DFT results

Sr$_2$ZrRuO$_6$ (space group #123) by MACE-MPA-0 (machine-learned potential) (remark: not the ground state; without LO-TO splitting) -> maximum zone-center phonon frequency (no LO-TO splitting) 714 cm⁻¹
hexagonal GaN, +2.4% (10$\bar{1}$0) biaxial strain, out-of-plane dimension fixed by GFN1-xTB (tight binding) (remark: without LO-TO splitting) -> maximum zone-center phonon frequency (no LO-TO splitting) 425 cm⁻¹ [expt.: unstrained GaN (P63mc): highest zone-centre phonon 692 cm⁻¹ (300 K, inelastic x-ray scattering)]
Mg3FeF8 (space group Cmmm) by MACE-MPA-0 (machine-learned potential) (remark: without LO-TO splitting) -> maximum zone-center phonon frequency (no LO-TO splitting) 476 cm⁻¹
MoReS4, sheet, +1% uniaxial strain along a shortest lattice vector, other dimensions held by PBEsol (remark: without LO-TO splitting) -> maximum zone-center phonon frequency (no LO-TO splitting) 412 cm⁻¹
In$_3$GaSe$_4$ (space group #156), [0001] axis strained uniaxially by +0.5% by PET-OMAD-S+D3(BJ) (machine-learned potential) (remark: without LO-TO splitting) -> maximum zone-center phonon frequency (no LO-TO splitting) 261 cm⁻¹
Al$_2$AsP (space group #156), (10$\bar{1}$0) biaxial strain, ε = +3% by SevenNet-0 (machine-learned potential) (remark: without LO-TO splitting) -> maximum zone-center phonon frequency (no LO-TO splitting) 367 cm⁻¹
CuInO$_2$ (space group #194), with the lattice vectors of CuGaO$_2$ by PBEsol (remark: without LO-TO splitting) -> maximum zone-center phonon frequency (no LO-TO splitting) 921 cm⁻¹ [expt.: unstrained CuInO2 (3-layer polytype, R-3m): highest zone-centre phonon 678 cm⁻¹ (powder, Raman)]
CsCl-type LiMg by WC (remark: without LO-TO splitting) -> maximum zone-center phonon frequency (no LO-TO splitting) 320 cm⁻¹
Ti2N2O (space group I4/mmm) by SevenNet-l3i5 (machine-learned potential) (remark: without LO-TO splitting) -> maximum zone-center phonon frequency (no LO-TO splitting) 693 cm⁻¹
SrPbF4 (space group P4/mmm) by PET-MAD-S 1.6 (machine-learned potential) (remark: without LO-TO splitting) -> maximum zone-center phonon frequency (no LO-TO splitting) 334 cm⁻¹
omeiite (OsAs$_2$), (010) biaxial strain, ε = +1% by MACE-MPA-0 (machine-learned potential) (remark: without LO-TO splitting) -> maximum zone-center phonon frequency (no LO-TO splitting) 292 cm⁻¹
YAlO$_3$ (space group #221), with the lattice vectors of LaAlO$_3$ by r²SCAN (remark: without LO-TO splitting) -> maximum zone-center phonon frequency (no LO-TO splitting) 674 cm⁻¹
LaLuAl2O6 (space group I-42m) by SevenNet-0 (machine-learned potential) (remark: without LO-TO splitting) -> maximum zone-center phonon frequency (no LO-TO splitting) 739 cm⁻¹
HfZrO$_4$ (space group #109) by MACE-MPA-0 (machine-learned potential) (remark: without LO-TO splitting) -> maximum zone-center phonon frequency (no LO-TO splitting) 736 cm⁻¹
rock-salt TiN, uniaxial [110] strain of +1.5%, laterally clamped by PBEsol (remark: without LO-TO splitting) -> maximum zone-center phonon frequency (no LO-TO splitting) 532 cm⁻¹
InAlO$_3$ (space group #194), with the lattice vectors of InGaO$_3$ by PW91 (remark: without LO-TO splitting) -> maximum zone-center phonon frequency (no LO-TO splitting) 689 cm⁻¹
NaGa4 (space group I4/mmm), -3.6% biaxial strain in the (001) plane, other dimensions held by MACE-MPA-0 (machine-learned potential) (remark: without LO-TO splitting) -> maximum zone-center phonon frequency (no LO-TO splitting) 245 cm⁻¹
Cs$_2$HgGeBr$_6$ (space group #123) by PET-MAD-S 1.6 (machine-learned potential) (remark: without LO-TO splitting) -> maximum zone-center phonon frequency (no LO-TO splitting) 162 cm⁻¹
CdCo$_6$Ge$_6$ (space group #191) by PBE (remark: without LO-TO splitting) -> maximum zone-center phonon frequency (no LO-TO splitting) 342 cm⁻¹
GeHfO$_4$ (space group #65) by PBE (remark: without LO-TO splitting) -> maximum zone-center phonon frequency (no LO-TO splitting) 774 cm⁻¹
Ge$_3$N$_4$ (space group #220) by revPBE+D3(BJ) (remark: without LO-TO splitting) -> maximum zone-center phonon frequency (no LO-TO splitting) 825 cm⁻¹ [expt.: Ge3N4 (Fd-3m): highest zone-centre phonon 856 cm⁻¹ (powder, Raman spectroscopy)]
Na$_3$PS$_4$ (space group #114), under 6 GPa pressure by LDA (remark: without LO-TO splitting) -> maximum zone-center phonon frequency (no LO-TO splitting) 568 cm⁻¹ [expt.: Na3PS4 (P-421c) at ambient pressure: highest zone-centre phonon 570 cm⁻¹ (powder, 100 K, Raman)]
SnSiC$_2$ (space group #186), with the lattice vectors of PbSiC$_2$ by PBEsol (remark: without LO-TO splitting) -> maximum zone-center phonon frequency (no LO-TO splitting) 810 cm⁻¹
wurtzite GaAs (space group P63mc), on the lattice of AlAs by PBEsol (remark: without LO-TO splitting) -> maximum zone-center phonon frequency (no LO-TO splitting) 261 cm⁻¹ [expt.: GaAs (P63mc): highest zone-centre phonon 267 cm⁻¹ (nanostructure, Raman scattering at room temperature)]
ScVC$_2$ (space group #166) by PBE (remark: without LO-TO splitting) -> maximum zone-center phonon frequency (no LO-TO splitting) 689 cm⁻¹
Nb$_3$VC$_2$ (space group #156), [0001]–[11$\bar{2}$0] shear strain: +2.4% by PBE (remark: without LO-TO splitting) -> maximum zone-center phonon frequency (no LO-TO splitting) 633 cm⁻¹
NaTaS$_3$ (space group #161) by r²SCAN (remark: without LO-TO splitting) -> maximum zone-center phonon frequency (no LO-TO splitting) 476 cm⁻¹
AsSbSTe$_2$ (space group #160) by SevenNet-0+D3(BJ) (machine-learned potential) (remark: without LO-TO splitting) -> maximum zone-center phonon frequency (no LO-TO splitting) 201 cm⁻¹
CdMg$_2$Bi$_2$ (space group #164) by SevenNet-l3i5 (machine-learned potential) (remark: without LO-TO splitting) -> maximum zone-center phonon frequency (no LO-TO splitting) 184 cm⁻¹
CaSnO$_2$ (space group #99) by rev-vdW-DF2 (remark: without LO-TO splitting) -> maximum zone-center phonon frequency (no LO-TO splitting) 457 cm⁻¹
CaTiO$_3$ (space group #160) by PBE (remark: without LO-TO splitting) -> maximum zone-center phonon frequency (no LO-TO splitting) 614 cm⁻¹
LuNbO$_4$ (space group #115) by MACE-MPA-0+D3(BJ) (machine-learned potential) (remark: without LO-TO splitting) -> maximum zone-center phonon frequency (no LO-TO splitting) 647 cm⁻¹